Calculated properties

At the r²SCAN level, barium palladium antimonide (BaPd3Sb5) (P6/mmm, hexagonal) shows an E_f of -0.43 eV per atom.
At the r²SCAN level, PdSnSe (Pca21) shows an E_f of -0.52 eV per atom.
At the HSE level, beryllium gallium tin oxide (BeGa2SnO6) (Pnma, orthorhombic) shows an E_f of -2.05 eV per atom.
At the r²SCAN level, zirconium oxide (Zr2O) (P-3m1, trigonal) shows an E_f of -1.92 eV per atom.
At the r²SCAN level, BaCaMgTe3 (Pnma) shows an E_f of -1.68 eV per atom.
According to HSE, N6P3Y (Fdd2, orthorhombic) has an E_f of -0.84 eV per atom.
At the r²SCAN+rVV10 level, Se2Te (R-3m, rhombohedral) shows an E_f of 0.01 eV per atom.
At the r²SCAN level, As10P2Ru4Th (Imm2, orthorhombic) shows an E_f of -0.58 eV per atom.
At the r²SCAN+rVV10 level, IrPS (P213, cubic) shows an E_f of -0.89 eV per atom.
According to r²SCANh, Ca4GeN4 (I-4, tetragonal) has an E_f of -0.65 eV per atom.
According to r²SCAN, neptunium niobium oxide (NpNbO5) (C2/m, monoclinic) has an E_f of -3.06 eV per atom.
According to r²SCAN, KAg intermetallic (Pm-3m, cubic) has an E_f of 0.14 eV per atom.
At the HSE level, Zn2GaO2N (P63mc) shows an E_f of -1.21 eV per atom.
According to r²SCAN, BCoLaN (P4/nmm, tetragonal) has an E_f of -0.97 eV per atom.
At the r²SCAN+U level, orthorhombic CuO2Sr shows an E_f of -1.99 eV per atom.
According to r²SCAN, silver vanadium telluride (Ag2V2Te3) (P63/mmc, hexagonal) has an E_f of -0.35 eV per atom.
According to r²SCAN, wurtzite AlP (P63mc, hexagonal) has an E_f of -0.74 eV per atom. Measurements on AlP (F-43m) find a formation enthalpy of -39.8 kcal/mol (298 K).
According to HSE, Al4As4GeSi (R3m, rhombohedral) has an E_f of -0.47 eV per atom.
At the r²SCAN level, chromium aluminum silicide (CrAl4Si2) (Cmcm, orthorhombic) shows an E_f of 0.07 eV per atom.
According to r²SCAN+rVV10, GeS2 (P42/nmc) has an E_f of -0.37 eV per atom. Experiment gives GeS2 (P21/c) a formation enthalpy of -125 kJ/mol (at 298 K, by fluorine bomb calorimetry).
According to r²SCAN+U, potassium copper oxide (K3CuO3) (P42/mnm, tetragonal) has an E_f of -1.21 eV per atom.
According to r²SCAN+rVV10, Tl7Bi5 (Cm) has an E_f of 0.02 eV per atom.
According to r²SCAN+rVV10, Mg5OS4 (P3m1) has an E_f of -1.80 eV per atom.
At the r²SCAN+rVV10 level, Rb3Er2Cl9 (P-3m1) shows an E_f of -2.56 eV per atom.